- tetragonal lead titanium oxide: r2SCAN volume 13.1 Å³ per atom [observed: volume = 12.67 Å³/atom (158 K, diffraction)]
- monoclinic Mo₄S₃Te₅ (space group Pm, #6): rev-vdW-DF2 volume 23.6 Å³ per atom
- In2Ga2N3As (space group Pm), -0.75% uniaxial strain along [100]: PET-OMAD-S (machine-learned potential) volume 15.8 Å³ per atom
- orthorhombic InGaPSb (space group Pmm2, #25): PET-MAD-S 1.6 (machine-learned potential) volume 27.1 Å³ per atom
- tetragonal sodium bismuth disulfide (space group P4/mmm, #123), 1 GPa: PBEsol volume 22.0 Å³ per atom
- monoclinic Pt₈Ge₃Si₅ (space group Pm, #6): PBE volume 16.0 Å³ per atom
- BaLiAgGeSe4 (space group I-4): PET-MAD-S 1.6+D3(BJ) (machine-learned potential) volume 25.7 Å³ per atom
- cubic ZrNbF₆ (space group Fm3̄m, #225), (111) in-plane biaxial strain of -0.5%: SevenNet-l3i5 (machine-learned potential) volume 19.0 Å³ per atom
- α-CsSnI3 (space group Pm-3m), -2% uniaxial strain along [001]: SevenNet-l3i5 (machine-learned potential) volume 49.1 Å³ per atom [observed: unstrained CsSnI3 (Pnma): volume = 43.59 Å³/atom (300 K, diffraction)]
- monoclinic BaNCTeCl (space group P2₁/m, #11): PBE volume 28.5 Å³ per atom
- orthorhombic Ba₂TiSnO₆ (space group Pmm2, #25): PET-MAD-S 1.6+D3(BJ) (machine-learned potential) volume 13.4 Å³ per atom
- CuPt-ordered In2PAs (space group R3m), -1% biaxial strain in the (0001) plane: GFN1-xTB (tight binding) volume 26.9 Å³ per atom